{"formula": "tetragonal K2InGaSe4", "sg": "I-42m", "xc": "GGA-PBEsol", "density [g/cm³]": 4.520, "mean distance to the nearest neighbour [Å]": 2.699, "lattice constant a [Å]": 7.967, "lattice constant c [Å]": 6.698, "mean distance from the K site to its 10 nearest neighbours [Å]": 3.394}
{"formula": "orthorhombic TaNbMo2P4", "sg": "Amm2", "case": "(001)-plane biaxial strain: +1.5%", "xc": "r2SCAN meta-GGA", "longest distance from Nb to its first shell of neighbours [Å]": 2.545, "strain normal to the (001) plane [%]": -1.243}
{"formula": "cubic CaF2", "sg": "Fm-3m", "case": "+2% biaxial strain parallel to (001), zero out-of-plane strain", "xc": "GGA-PBE", "mean distance to the nearest neighbour [Å]": 2.420, "shortest distance from F to its first shell of neighbours [Å]": 2.420, "longest distance from F to its first shell of neighbours [Å]": 2.420}
{"formula": "rhombohedral SrAl2ZrO6", "sg": "R32", "xc": "GGA-PBE", "volume [Å³/atom]": 10.5}
{"formula": "SnGeSi2O8", "sg": "Cmm2", "case": "-3% biaxial strain in the (001) plane", "xc": "rigid-ion Morse (force field)", "volume [Å³/atom]": 9.1}
{"formula": "PbSn", "sg": "P4/mmm", "xc": "GGA-PBEsol", "volume [Å³/atom]": 30.2}
{"formula": "Si2CGe", "sg": "Pm", "case": "at 1.5 GPa", "xc": "GFN1-xTB (tight binding)", "volume [Å³/atom]": 16.5}
{"formula": "monoclinic Sc2InAl3Mg3O12", "sg": "Cm", "case": "(001)-plane biaxial strain: +1%", "xc": "GGA-PBEsol", "calculated band gap [eV]": 3.51}
{"formula": "tetragonal Mg5LaY4", "sg": "P4/mmm", "case": "-1% axial strain in the [100] direction", "xc": "GGA-PBEsol", "density of states within about 0.2 eV of the Fermi level [states/eV per atom]": 1.220}
{"formula": "orthorhombic YScInN3", "sg": "Cmmm", "xc": "RPBE", "mean electron mass [m_e]": 0.11}
{"formula": "hexagonal YGa2", "sg": "P6/mmm", "xc": "GGA-PBEsol", "density of states within about 0.2 eV of the Fermi level [states/eV per atom]": 0.416, "shear modulus (Hill average) [GPa]": 58.64, "Young's modulus (Hill average) [GPa]": 141.8, "elastic constant C11 [GPa]": 190.0, "elastic constant C12 [GPa]": 54.18, "elastic constant C13 [GPa]": 46.91}
{"formula": "ScAlN2", "sg": "P3m1", "xc": "GGA-PBE", "remark": "doubtful", "hole mass (harmonic mean over directions) [m_e]": 5.608}
{"formula": "trigonal Sn3Ge5", "sg": "P3m1", "xc": "GGA-PBEsol", "density of states within about 0.2 eV of the Fermi level [states/eV per atom]": 0.159}
{"formula": "rhombohedral In2TeS", "sg": "R-3m", "case": "at 1 GPa", "xc": "GGA-PBEsol", "lattice constant a [Å]": 4.148, "lattice constant c [Å]": 19.91, "density [g/cm³]": 6.539, "mean distance to the nearest neighbour [Å]": 2.865, "shortest distance from In to its first shell of neighbours [Å]": 2.814, "longest distance from In to its first shell of neighbours [Å]": 3.020}
{"formula": "TaMoSe4", "sg": "P2/m", "case": "at 0.5 GPa", "xc": "rev-vdW-DF2", "lattice constant a [Å]": 5.854, "lattice constant b [Å]": 3.390, "lattice constant c [Å]": 6.286, "density [g/cm³]": 7.892, "mean distance to the nearest neighbour [Å]": 2.571, "shortest distance from Se to its first shell of neighbours [Å]": 2.562}
{"formula": "hexagonal AuAgIn", "sg": "P6_3/mmc", "xc": "GGA-PBEsol", "volume [Å³/atom]": 18.4}
{"formula": "orthorhombic Sr3AlAs3", "sg": "Cmce", "case": "-1.5% axial strain in the [100] direction", "xc": "HSE06@PBE", "calculated smallest direct gap [eV]": 1.652}
{"formula": "Sc3Al2N5", "sg": "R-3m", "case": "-1.5% biaxial strain in the (0001) plane", "xc": "AM05", "volume [Å³/atom]": 9.8}
{"formula": "monoclinic GeSi2N4", "sg": "P2_1/m", "case": "strained +4.5% in shear between [010] and [100]", "xc": "GFN1-xTB (tight binding)", "hole mass (harmonic mean over directions) [m_e]": 2.074, "energy relative to the unstrained cell [meV/atom]": 4.365, "shear stress [GPa]": 2.629}
{"formula": "tetragonal PbZnGeSe4", "sg": "I-4", "case": "keeping the PbZnSiSe4 lattice", "xc": "r2SCAN meta-GGA", "mean electron mass [m_e]": 0.69}
{"formula": "Ga3AlN4", "sg": "P-43m", "case": "+1% uniaxial strain along [111], other dimensions held", "xc": "GGA-PBEsol", "lowest optical phonon at the zone centre (negative if imaginary) [cm⁻¹]": 188.5, "mean electronic relative permittivity": 5.562, "long-wavelength refractive index (mean over directions)": 2.358, "birefringence (extraordinary less ordinary index)": 0.014}
{"formula": "trigonal Sn2CdSeTe2", "sg": "P3m1", "xc": "GGA-PBE", "lowest optical phonon at the zone centre (negative if imaginary) [cm⁻¹]": 32.48}
{"formula": "orthorhombic Pb2ZrHfO6", "sg": "Pmm2", "xc": "optB88-vdW", "remark": "doubtful", "hole mass (harmonic mean over directions) [m_e]": 0.596}
{"formula": "tetragonal RbAgS", "sg": "I4/mmm", "xc": "PW91", "remark": "doubtful: it includes the strain energy of another functional's geometry", "energy of formation [eV/atom]": -0.72}
{"formula": "tetragonal SnGeTe2", "sg": "P4/mmm", "case": "+2% biaxial strain parallel to (100), zero out-of-plane strain", "xc": "GGA-PBE", "calculated band gap [eV]": 0.00}
{"formula": "tetragonal Ba3HfPb2O9", "sg": "P4/mmm", "xc": "GGA-PBE", "density [g/cm³]": 8.001, "mean distance to the nearest neighbour [Å]": 2.308, "lattice constant a [Å]": 4.299, "lattice constant c [Å]": 12.90, "mean distance from the Pb site to its 6 nearest neighbours [Å]": 2.166}
{"formula": "YScGaN3", "sg": "P3m1", "xc": "HSE06 hybrid DFT", "calculated smallest direct gap [eV]": 2.861}
{"formula": "rhombohedral MgInAlO4", "sg": "R3m", "case": "+2% axial strain in the [1-100] direction", "xc": "GGA-PBE", "remark": "doubtful", "hole mass (harmonic mean over directions) [m_e]": 2.761}
{"formula": "Co3Cu3Cd2N2", "sg": "P-4m2", "case": "+2.4% biaxial strain in the (001) plane", "xc": "r2SCAN meta-GGA", "remark": "doubtful", "energy relative to the unstrained cell [meV/atom]": 11.49, "mean in-plane stress, positive in tension [GPa]": 6.319}
{"formula": "cobalt pentlandite (Co9S8)", "case": "(110)-plane biaxial strain: +1.5%", "xc": "revTPSS", "calculated band gap [eV]": 0.00, "lab value": "unstrained Co9S8 (Fm-3m): band gap 0 eV (metallic, no gap)"}
{"formula": "CsCuO", "sg": "I4/mmm", "xc": "SevenNet-l3i5 (machine-learned potential)", "volume [Å³/atom]": 25.5, "lab value": "CsCuO (Ama2): volume 25.60 Å³/atom (diffraction)"}
{"formula": "rhombohedral GeSc2Se2Te2", "sg": "R-3m", "xc": "rVV10", "volume [Å³/atom]": 28.3}